Computed values

crystal  space group  theory  E_f [eV per atom]  lab value
Ca3O6W  C2/m  r2SCAN meta-GGA  -3.0  Ca3O6W (P21/c): formation enthalpy -2930 kJ/mol (298 K, thermochemical tables)